First-principles data

1. Ni3Pt2Fe (space group Pmmm), at a pressure of 4 GPa: r²SCAN density of states within about 0.2 eV of the Fermi level 0.824 states/eV per atom, spin polarisation near the Fermi level -56.97 %, largest spin moment on one atom 3.146 μB
2. PbSr3H2 (space group Cmcm), keeping the Ca3PbH2 lattice: SevenNet-l3i5 (machine-learned potential) shear modulus (Hill average) 20.09 GPa, Young's modulus (Hill average) 53.11 GPa, Poisson's ratio (Hill average) 0.322, longitudinal speed of sound in a polycrystal 3.656 km/s, transverse speed of sound in a polycrystal 1.874 km/s, elastic Debye temperature 220.3 K
3. Ni3Mo (space group P63/mmc): HSE06 energy of formation 0.16 eV per atom
4. MoTiSSe3 (space group Pm): r2SCAN+rVV10 volume 20.4 Å³ per atom
5. L10 CoPt (space group P4/mmm), +3.38% shear strain between [100] and [001]: r²SCAN density of states within about 0.2 eV of the Fermi level 0.760 states/eV per atom, mean Fermi velocity 4.486 10⁵ m/s, spin polarisation near the Fermi level -60.86 %, largest spin moment on one atom 2.173 μB, energy relative to the unstrained cell 6.127 meV/atom, shear stress 4.218 GPa [experiment: CoPt (P4/mmm): ordered moment = 1.7 μB (for Co, on a powder)]
6. CdClI (space group P21/m), +1.2% uniaxial strain parallel to [001]: TASK mean electron mass 0.88 electron masses
7. Ga2AlPSe3 (space group Cm), on the lattice of Ga2AlAsSe3: HSE06 calculated smallest direct gap 1.344 eV
8. GaCr3C2 (space group P63/mmc), +0.5% uniaxial strain parallel to [11-20]: HSE06 density of states within about 0.4 eV of the Fermi level 0.279 states/eV per atom, spin polarisation near the Fermi level 25.09 %, largest spin moment on one atom 2.186 μB
9. Cu4AuSr (space group P-6m2): PBEsol volume 16.6 Å³ per atom
10. Zn2Zr5Hf3 (space group Amm2): rMS-RPBEl density of states within about 0.2 eV of the Fermi level 1.059 states/eV per atom
11. matlockite-type yttrium oxide chloride: r²SCAN energy of formation -3.46 eV per atom [experiment: formation enthalpy = -1020 kJ/mol (powder, 298 K, oxide melt drop solution calorimetry)]
12. CaBePH (space group P3m1): PBEsol static permittivity 14.7
13. Rh2FeTe4 (space group P-1): HSE06 density of states within about 0.4 eV of the Fermi level 0.254 states/eV per atom, largest spin moment on one atom 3.455 μB
14. YMg2AsO6 (space group R3), R3 ordered phase, 46% dissimilar pairs: MACE-MPA-0 (machine-learned potential) volume 10.9 Å³ per atom
15. BiCs6SbTe6 (space group R3m): PET-OMAD-S (machine-learned potential) volume 45.5 Å³ per atom
16. AlIn2P2As (space group P3m1), biaxially strained by +0.8% in the (0001) plane: PBEsol hole mass (harmonic mean over directions) 0.142 m_e, energy relative to the unstrained cell 1.349 meV/atom, mean in-plane stress, positive in tension 1.106 GPa
17. MnSn2Se3S3 (space group Cm): LDA largest spin moment on one atom 3.113 μB
18. BiAsS3 (space group R3m): rVV10 volume 23.9 Å³ per atom
19. Ag3P11 (space group Cm), (100) plane strained biaxially by +2%, remaining dimensions unchanged: HSE06 calculated band gap 1.60 eV
20. dizirconium carbide (Zr2C) (space group P-3m1), keeping the Ti2C lattice: TPSS density of states within about 0.2 eV of the Fermi level 0.700 states/eV per atom, mean Fermi velocity 3.755 10⁵ m/s
21. Ru2NdCP (space group Cmcm): PBEsol volume 14.7 Å³ per atom
22. 3C-carborundum (space group F-43m): PBEsol energy relative to the P63mc structure 1.19 meV/atom
23. Ir4WMo3Zr4Hf4 (space group P-43m), biaxially strained by +1.5% in the (001) plane: r²SCAN volume 18.0 Å³ per atom
24. Ga2STe2 (space group Imm2), (100) plane strained biaxially by +1.5%, remaining dimensions unchanged: optB88-vdW hole mass (harmonic mean over directions) 0.449 m_e